Simulation summary

* 2H-PbI2: PBE+D3(BJ) unit-cell edge length a 4.559 Å, c 6.971 Å, calculated density 6.101 g cm⁻³, mean nearest-neighbor separation 3.240 Å, average nearest-neighbor distance around Pb (CN = 6) 3.240 Å; vs expt.: a = 4.561, c = 6.985 Å (powder X-ray diffraction), density 6.16 g/cm³ (2H)
* Ba3P4 [Fdd2, orthorhombic]: r²SCAN unit-cell edge length a 14.94 Å, b 18.33 Å, c 6.216 Å, calculated density 4.183 g cm⁻³, mean nearest-neighbor separation 2.653 Å, minimum atomic pair distance r_min 2.230 Å; vs expt.: a = 14.851, b = 18.236, c = 6.15 Å (diffraction, on the paper's own axes)
* trigonal Te [P3221]: PBE+D3(BJ) unit-cell edge length a 4.296 Å, c 5.960 Å; vs expt.: a = 4.45, c = 5.93 Å (298 K)
* ordered Ga0.5Al0.5Sb0.25As0.75 [Fmm2, orthorhombic], Cd_Al defect, on 1 of 8 sublattice sites: GGA-PBEsol unit-cell edge length a 8.169 Å, b 8.228 Å, c 11.65 Å, average distance from the dopant site to its 4 nearest neighbors 2.623 Å, volume change per atom 0.925 %